DFT results

1. orthorhombic NiCoZrHf in Amm2, orthorhombic: PBEsol (remark: without LO-TO splitting) highest zone-center phonon frequency 224 cm⁻¹
2. zinc telluride, applied [001]–[110] shear of +2.25%: PBEsol (remark: without LO-TO splitting) highest zone-center phonon frequency 183 cm⁻¹ [expt.: unstrained ZnTe (F-43m): highest zone-centre phonon 176.8 cm⁻¹ (inelastic neutron scattering at room temperature)]
3. tetragonal CdAg2GeS4 in I-42m, tetragonal: HSE06 (remark: without LO-TO splitting) highest zone-center phonon frequency 381 cm⁻¹
4. orthorhombic Bi2CsF7 in Cmmm, orthorhombic, at 7.5 GPa: PBEsol (remark: without LO-TO splitting) highest zone-center phonon frequency 515 cm⁻¹
5. monoclinic W2ZrS5Se in Cm, monoclinic, at 4.5 GPa: rVV10 (remark: without LO-TO splitting) highest zone-center phonon frequency 417 cm⁻¹
6. monoclinic AsSeCl in C2/m, monoclinic, at 1 GPa: PET-MAD-S 1.6+D3(BJ) (machine-learned potential) (remark: without LO-TO splitting) highest zone-center phonon frequency 275 cm⁻¹
7. monoclinic CdNaKS2 in P2/c, monoclinic, constrained to the KAgCdS2 lattice: PBEsol (remark: without LO-TO splitting) highest zone-center phonon frequency 406 cm⁻¹
8. tetragonal BiCu2LiS4 in I-42m, tetragonal, +1.5% biaxial strain in (001), no Poisson relaxation: PET-MAD-S 1.6 (machine-learned potential) (remark: without LO-TO splitting) highest zone-center phonon frequency 353 cm⁻¹
9. orthorhombic yttrium oxyfluoride in Pnma, orthorhombic: PBEsol (remark: without LO-TO splitting) highest zone-center phonon frequency 586 cm⁻¹
10. orthorhombic SnAgY2 in Amm2, orthorhombic: HSE06 (remark: without LO-TO splitting) highest zone-center phonon frequency 171 cm⁻¹
11. C2GeSi9 in P3m1: PET-MAD-S 1.6 (machine-learned potential) (remark: without LO-TO splitting) highest zone-center phonon frequency 755 cm⁻¹
12. cubic AuSr3N in Pm-3m, cubic: optB88-vdW (remark: without LO-TO splitting) highest zone-center phonon frequency 245 cm⁻¹
13. tetragonal InPdTiZr in P4mm, tetragonal: MACE-MPA-0 (machine-learned potential) (remark: without LO-TO splitting) highest zone-center phonon frequency 198 cm⁻¹
14. chalcopyrite copper gallium sulfide: r2SCAN (remark: without LO-TO splitting) highest zone-center phonon frequency 361 cm⁻¹ [expt.: highest zone-centre phonon 372 cm⁻¹ (chalcopyrite, Raman spectroscopy)]
15. orthorhombic CoLuC2 in Amm2, orthorhombic: PET-OMat-S (machine-learned potential) (remark: without LO-TO splitting) highest zone-center phonon frequency 1329 cm⁻¹
16. BiSeBr in P63mc: PET-OMAD-S+D3(BJ) (machine-learned potential) (remark: without LO-TO splitting) highest zone-center phonon frequency 194 cm⁻¹ [expt.: BiSeBr (Pnma): highest zone-centre phonon 180 cm⁻¹ (film, Raman)]
17. orthorhombic Mo2NbTaP4 in Amm2, orthorhombic: PET-OMat-S (machine-learned potential) (remark: without LO-TO splitting) highest zone-center phonon frequency 417 cm⁻¹
18. trigonal Sn2PtNi in P-3m1, trigonal, constrained to the NiPtBi2 lattice: HSE06 (remark: without LO-TO splitting) highest zone-center phonon frequency 195 cm⁻¹
19. Zr2Ta2C3Si in Imm2: PET-MAD-S 1.6 (machine-learned potential) (remark: without LO-TO splitting) highest zone-center phonon frequency 664 cm⁻¹
20. PdAl in Pmmn: HSE06 (remark: doubtful: it relaxed to a cell whose proportions differ from the given one's by over 8%; without LO-TO splitting) highest zone-center phonon frequency 311 cm⁻¹
21. trigonal Zn2MgS2Te in P3m1, trigonal: PBEsol (remark: without LO-TO splitting) highest zone-center phonon frequency 339 cm⁻¹
22. tetragonal Al2CaSe4 in I422, tetragonal: PBEsol (remark: without LO-TO splitting) highest zone-center phonon frequency 414 cm⁻¹
23. orthorhombic Al3P2As in Imm2, orthorhombic, at 1 GPa: PBEsol (remark: without LO-TO splitting) highest zone-center phonon frequency 438 cm⁻¹
24. cubic ZrScGe4 in F-43m, cubic: HSE06 (remark: without LO-TO splitting) highest zone-center phonon frequency 226 cm⁻¹